Computed values

| Compound | Space group | Case | Functional | Remark | Result | measured |
|---|---|---|---|---|---|---|
| SrAlSi₅O₂N₇ | P1 | - | HSE06 | - | calculated smallest direct band-gap energy Eg,dir 5.21 eV; calculated band gap including spin-orbit coupling 4.75 eV | - |
| Ba₇SrTi₈O₂₄ | I4mm | - | HSE06 | - | net spin moment 0.0 μB per atom | - |
| Ti₃WC₄ | R3̄m | (011̄8) face | BEEF-vdW, on RPBE's structures | - | ΔE_ads of H* (DFT, BEEF-vdW) -0.19 eV; BEEF-vdW adsorption energy of OH -0.13 eV; BEEF-vdW adsorption energy of H relative to that of OH -0.06 eV | - |
| Nb5Co | Cmmm | - | RPBE | - | hydrogen adsorption energy calculated with the RPBE functional -0.79 eV; RPBE-calculated adsorption energy E_ads for OH -1.56 eV; H adsorption energy minus OH adsorption energy (RPBE) 0.77 eV | - |
| Bi₂CuFeO₆ | P2₁/c | - | r2SCAN+U | - | crystal density 8.98 g/cm³; energy relative to the most stable decomposition products 51 meV atom⁻¹ | - |
| TiNiGe | Pnma | (0 1 3) face, no spin | r²SCAN | - | γ_surf 2.1 J/m2 | - |
| Ge3Te4 | P212121 | - | r2SCAN+rVV10 | - | compression modulus 30 GPa | - |
| SrZn₁₅V₁₆O₄₈ | P1 | - | r2SCAN+U | - | compression modulus 129 GPa | - |
| InGe₂Te₃ | Immm | V_Te[0] defect, Te-rich | r2SCAN+rVV10 | - | defect formation energy 1.4 eV | - |
| Pb5Zr2Ti3O15 | Pmm2 | neutral Pb vacancy | r²SCAN | - | net magnetic moment of the vacancy supercell relative to the pristine supercell 0.00 μ_B | - |
| Pb₃TiO₅ | P2₁ | Cr_Ti defect | the study of a defect (r2SCAN, along one configuration coordinate) | - | FWHM of the defect emission band at 300 K 0.62 eV; Huang-Rhys factor of the defect 11.0 | - |
| Zr2InN | P63/mmc | (20-21) surface | LDA | - | γ_surf 1.8 J/m2 | - |
| Ti₆C₂N | P4₂/mnm | (1 1 0) face | r²SCAN | - | γ_surf 2.6 J/m2 | - |
| Sc₅Zr₅Ga₆ | Amm2 | - | r²SCAN | - | shear elastic modulus 68 GPa; modulus of elasticity 166 GPa | - |
| NdPt | Cmcm | - | r²SCAN | - | enthalpy of formation -1.2 eV atom⁻¹ | NdPt (Pnma): formation enthalpy = -208.8 kJ/mol (direct synthesis calorimetry at 1477 K) |
| Fe₄GaAl₃ | Pmmm | (0 0 1) face | BEEF-vdW, on RPBE's structures | - | ΔE_ads of H* (DFT, BEEF-vdW) 0.10 eV; ΔE_ads of N* (DFT, BEEF-vdW) -0.83 eV; BEEF-vdW adsorption energy of H relative to that of N 0.93 eV | - |
| Rb₁₆MnFe₁₅F₄₈ | Fmmm | - | r2SCAN+U | - | maximum local magnetic moment 4.21 μ_B; volume magnetization μ0M 0.01 T; E(lowest non-FM order) − E(FM) -33 meV per magnetic atom | - |
| AlB2-type yttrium diboride | P6/mmm | - | r²SCAN | - | frequency of the lowest-lying optic mode at the zone centre 351 cm-1; frequency of the highest optical mode at q = 0 neglecting LO–TO splitting 601 cm-1 | - |
| RbClF | P4/mmm | (1 1 0) face | band alignment in G0W0 (on r2SCAN's bands) | - | ionisation potential of the most stable crystal face from one-shot GW 7.87 eV; EA (G0W0, most stable surface) 1.44 eV | - |
| LuGaO₃ | P6₃cm | - | r2SCAN+rVV10 | - | atomic volume 12 Å3/atom | - |
| YCu2ScTe4 | P2/m | - | r2SCAN+rVV10 | - | crystal density 5.98 g/cm³; energy relative to the most stable decomposition products 29 meV atom⁻¹; cohesive energy Ec 4.33 eV atom⁻¹ | - |
| Ca₂Cd₂P₃ | C2/m | (0 0 1) face | r²SCAN | - | γ_surf 0.8 J/m2 | - |
| oP10-chromium tetraboride | - | - | r2SCAN+rVV10 | - | equilibrium crystal shape (ECS) elongation 1.17; degree of flatness of the equilibrium particle shape 1.2; fractional area of the dominant set of symmetry-equivalent faces on the Wulff polyhedron 45 %; weighted surface energy γ̄ (Wulff shape) 3.301 J/m2; formation energy ΔEf for a 5 nm crystallite -0.086 eV atom⁻¹; sphericity Ψ of the equilibrium particle shape 0.91 | - |
| Y5Co2Te2 | Cmcm | - | r²SCAN | - | maximum local magnetic moment 1.44 μ_B; volume magnetization μ0M 0.01 T; magnitude of the spin polarization at the Fermi level 5 %; E(lowest non-FM order) − E(FM) 4 meV per magnetic atom | - |
| cobalt triantimonide skutterudite | - | - | HSE06 | - | calculated band gap Eg 0.8 eV | band gap = 0.04 eV (from Shubnikov-de Haas data, p-type) |
| Zr₃PtC | Cmcm | - | r2SCAN+rVV10 | - | net spin moment 0.0 μB per atom | - |
| β-Zr₂N₂S | - | - | HSE06 | - | calculated smallest direct band-gap energy Eg,dir 2.64 eV; calculated band gap including spin-orbit coupling 1.43 eV | Zr2N2S (P63/mmc): optical gap = 2.9 eV (film, nanostructure, 99 nm, ellipsometry) |
| Sr₁₆NbV₇O₃₂ | P4/mmm | - | r2SCAN+U | the magnetic order is undecided | net spin moment 0.0 μB per atom | - |
| Rh2Al | Pnma | - | r²SCAN | - | enthalpy of formation -0.7 eV atom⁻¹ | - |
| monazite-type calcium selenate | - | - | r²SCAN | - | atomic volume 13 Å3/atom | - |
| Sc4Te2Se | R-3m | (10-17) surface | RPBE | on (10−17), next to Sc | dissociative adsorption barrier of gas-phase H₂ (RPBE) 0.06 eV; RPBE energy of the H₂ dissociation transition state relative to the gas-phase molecule and clean surface 0.06 eV; DFT-RPBE energy of side-by-side H₂ dissociation products -1.85 eV | - |
| Hf₁₅RuSi₁₆ | Cm | - | r²SCAN | - | atomic volume 17 Å3/atom | - |